DFT results

When SrNiC (P4_2/mmc) is calculated with r2SCAN, the volume is 17.8 Å³ per atom.

We ran r2SCAN on LiZr8CoPd8Pb8 (P-42m) and found that its volume is 21.0 Å³ per atom.

When Nb8Mn12Be3Zn (P2/m) is calculated with r2SCAN, the volume is 13.9 Å³ per atom.

When RbLiCl2 (C2/c) is calculated with PBE0, the volume is 28.3 Å³ per atom.

When Na3Li3Cu4CoF21 (P1) is calculated with r2SCAN+U, the volume is 12.6 Å³ per atom.

When Ba2Mg3O5 (Pmmm) is calculated with r2SCAN, the volume is 14.0 Å³ per atom.

We ran r2SCAN+rVV10 on Ni2N3O3F7 (Cm) and found that its volume is 11.1 Å³ per atom.

When MgFe2Ir4Al (I4_1/amd) is calculated with r2SCAN, the volume is 13.7 Å³ per atom.

When V4ZnSi3 (P-6c2) is calculated with r2SCAN, the volume is 13.4 Å³ per atom.

When MgZrWN4 (P4_122) (non-spin-polarized) is calculated with r2SCAN, the volume is 12.1 Å³ per atom.

We ran r2SCAN on Pt2TiGe (P63/mmc) and found that its volume is 16.1 Å³ per atom.

When CsAu3Sn (Pm-3m) is calculated with r2SCAN+rVV10, the volume is 29.7 Å³ per atom.

When Sr2La2O5 (C2/m) is calculated with r2SCAN, the volume is 17.7 Å³ per atom.

We ran r2SCAN on Li3NbO3 (P2_1/c) and found that its volume is 9.9 Å³ per atom.

When Na3BO3 (Cmcm) is calculated with r2SCAN, the volume is 11.7 Å³ per atom. When Na3BO3 (P21/c) is measured, the volume is 12.18 Å³/atom (diffraction).

When anti-CdCl2-type Cs2O (R-3m) is calculated with r2SCAN, the volume is 34.2 Å³ per atom. When Cs2O (R-3m) is measured, the volume is 33.10 Å³/atom (diffraction).

We ran r2SCAN on Co3Cu5 (P-3m1) and found that its volume is 11.2 Å³ per atom.

When Y2TaS5 (P-1) is calculated with r2SCAN+rVV10, the volume is 21.7 Å³ per atom.

When Fe3Ni3Sb4 (P-4m2) is calculated with r2SCAN+rVV10, the volume is 17.2 Å³ per atom.

We ran r2SCAN on NbO(PO4) (P4_12_12) and found that its volume is 14.5 Å³ per atom. When NbO(PO4) (P4/n) is measured, the volume is 11.97 Å³/atom (298 K, diffraction).

We ran r2SCAN on BaSrZr2O6 (I-42m) and found that its volume is 14.4 Å³ per atom.

We ran r2SCAN on YTi3N5 (Pbam) and found that its volume is 11.1 Å³ per atom.

When Sc3TiW6Si8 (P2_1) is calculated with PBEsol, the volume is 15.1 Å³ per atom.

When LiAgBeAl2S5 (P2_1) is calculated with r2SCANh, the volume is 19.1 Å³ per atom.